| compound | symmetry | case | experiment | theory | remark | result |
|---|---|---|---|---|---|---|
| YBiO3 | #161 | - | YBiO3 (defective fluorite-type cubic, Fm-3m): smallest direct gap = 3.6 eV (film, spectroscopic ellipsometry and optical transmission) | r²SCANh | - | theoretical direct band gap 4.57 eV; theoretical band-gap energy (incl. SOC) 3.92 eV; ρ_calc 7.19 g/cm^3; energy above the lowest-energy combination of other phases 74 meV/atom |
| Sc(TeO3)F | #52 | - | - | r2SCAN | - | lattice thermal conductivity along the most conductive direction at 300 K (BTE, r2SCAN) 2.89 W m-1 K-1 |
| Cu2GaAlTe4 | #82 | - | Cu2GaAlTe4 (alloy, I-42d): band gap = 1.45 eV (nanostructure) | DD-r²SCANH with spin-orbit coupling | - | theoretical energy band gap 1.3 eV |
| Cu2GaBSe4 | #82 | - | - | strained cells' levels (r²SCAN, without spin-orbit coupling) | - | conduction-band deformation potential 7.8 eV |
| Sc2AsTe | #166 | - | - | r²SCAN+rVV10 | - | bulk elastic modulus 81 GPa |
| Be2PbSiP4 | #82 | (123) facet | - | r2SCAN | - | specific surface energy 0.9 J/m^2 |
| DyFe2Al | #164 | - | - | r²SCAN+DMFT at 600 K with a fixed double counting, paramagnetic, from the conductivity under 0.5 eV | - | ħω_p (DMFT, σ(ω) integrated from 0 to 0.5 eV) 3.85 eV |
| CaMg2As2 | #164 | temperature: 300, grain: 20, mass of: Ca, mass: 87.6 | - | Boltzmann equation in r²SCAN, with Ca's mass set to 87.6 | - | directionally averaged κ_L at 300 K from the r2SCAN phonon BTE with one element's mass altered 6.00 W m-1 K-1; maximum directional κ_L at 300 K from the r2SCAN phonon Boltzmann transport equation with one element's mass modified 6.03 W m-1 K-1; lowest directional κ_L at 300 K (r2SCAN, phonon BTE, mass of one element altered) 5.93 W m-1 K-1; ratio of κ_ph along the most conductive direction to that along the least conductive at 300 K with one element assigned a different mass (Boltzmann transport, r²SCAN meta-GGA) 1.02; isotopically pure average lattice thermal conductivity at 300 K (r2SCAN, BTE, one element's mass changed) 6.16 W m-1 K-1; mean phonon Γ/ω at 300 K (r2SCAN BTE, atomic mass of one species altered) 1.01 % |
| orthorhombic Bi2Se3 | Pnma | - | - | perturbation theory (r²SCAN) | - | high-frequency dielectric constant used as input to AMSET 15.1 |
| gasparite-(La) (LaAsO4) | - | - | formation enthalpy = -1556.9 kJ/mol (298 K) | r2SCAN | - | ΔH_f -2.6 eV per atom |
| rhombohedral LaAlO3 | R-3c | - | - | r²SCANh | without LO-TO splitting | ω_max(Γ) 778 cm-1 |
| La5AsTe4 | #71 | - | - | r2SCAN | - | mean atomic volume 33 Å³/atom |